Calculated properties

Sr3In3Ga [C2/m] was studied in r2SCAN, where its calculated E_gap equals 0.00 eV.
Sn2SF2 [C2/m, no. 12] was studied in HSE06, where its calculated E_gap equals 2.10 eV.
Within HSE06, Cs3AsTe3 [C2/m] is found to have a calculated E_gap of 1.89 eV.
NiPd4Ag2 [Cmmm] was studied in r2SCAN, where its calculated E_gap equals 0.00 eV.
Cs2Ce2PaSe6 [C2/m, no. 12] was studied in HSE06, where its calculated E_gap equals 2.13 eV.
Within HSE06, AgVICl6 [P1, no. 1] is found to have a calculated E_gap of 1.86 eV.
Within HSE06, Rh2Pt9Zn [P4/mmm] is found to have a calculated E_gap of 0.00 eV.
LuN [Fm-3m] was studied in GW (G₀W₀@HSE06), where its calculated E_gap equals 1.14 eV. When LuN (Fm-3m) is measured, the band gap is 1.55 eV (rock-salt).
Within HSE06, K3Nd2TmSe6 [C2/m, no. 12] (remark: 4f levels left out) is found to have a calculated E_gap of 2.66 eV.
Within r2SCAN, Ti2Mn3Al [P6_3/mmc, no. 194] is found to have a calculated E_gap of 0.00 eV.
GdSeF [P4/nmm, no. 129] was studied in HSE06, where its calculated E_gap equals 1.82 eV.
Within HSE06, C27H33N3O5 [P1, no. 1] is found to have a calculated E_gap of 3.83 eV.
chalcopyrite copper aluminum selenide [I-42d, no. 122] was studied in HSE06, where its calculated E_gap equals 2.28 eV. Measurements on it find a band gap of 2.61 eV (diffuse reflectance).
Within HSE06, Rb3PbCr2Br9 [Cm] is found to have a calculated E_gap of 1.83 eV.
Within HSE06, Sr2MnSnO6 [P4/mmm] is found to have a calculated E_gap of 1.68 eV.
Within HSE06, Ra2HgF8 [Immm, no. 71] is found to have a calculated E_gap of 0.00 eV.
Ca3Fe3(AsO4)4 [P2_1/c, no. 14] was studied in HSE06, where its calculated E_gap equals 3.06 eV.
Within r2SCAN, UNi5 [F-43m] is found to have a calculated E_gap of 0.00 eV.
Within r2SCAN, Ba4InSn [C2/c, no. 15] is found to have a calculated E_gap of 0.00 eV.
NaAc2WO6 [R-3, no. 148] was studied in r2SCAN+U, where its calculated E_gap equals 1.78 eV.
Within HSE06, Ca2AlO4 [I4/mmm, no. 139] is found to have a calculated E_gap of 0.00 eV.
LiCeSbO [P4/nmm] was studied in r2SCAN, where its calculated E_gap equals 0.00 eV.
Y5BS4 [I4/m, no. 87] was studied in HSE06, where its calculated E_gap equals 0.00 eV.
NaPtCl5 [C2/c, no. 15] was studied in r2SCAN+rVV10, where its calculated E_gap equals 0.57 eV.
Cs3SrCa2F9 [P-3m1] was studied in HSE06, where its calculated E_gap equals 8.94 eV.
Within HSE06, C10H8F3NO3S [P2_1, no. 4] is found to have a calculated E_gap of 5.33 eV.
Within HSE06, melilite-type Nd2Be2SiO7 (remark: 4f levels left out) is found to have a calculated E_gap of 6.70 eV.
Li3ScIn2O6 [C2/m, no. 12] was studied in HSE06, where its calculated E_gap equals 4.63 eV.
La6PtAu2N [P2_1/c, no. 14] was studied in r2SCAN, where its calculated E_gap equals 0.00 eV.
Within r2SCAN, Ca4Sn2N [I41/amd] is found to have a calculated E_gap of 0.00 eV.
Within r2SCAN+U, PbFePuO5 [C2/c, no. 15] is found to have a calculated E_gap of 1.59 eV.
Within r2SCAN, Cs4KMg3F12 [Im-3m, no. 229] is found to have a calculated E_gap of 0.00 eV.